First-principles data

compound	symmetry	system	functional	mean atomic volume [Å^3/atom]	experimental value
zinc-blende AlAs	-	+0.75% biaxial strain parallel to (001)	GFN1-xTB (tight binding)	22	unstrained AlAs (F-43m): volume = 22.67 Å³/atom (diffraction)
Ir1 Ni1 Pd1 Ta1	I-4m2	-	GGA-PBEsol	14	-
HfNbSnC	P-3m1	-	rVV10	17	-
O4 Si1 Ti1	I4_1/a	-	PBEsol+SOC	9	-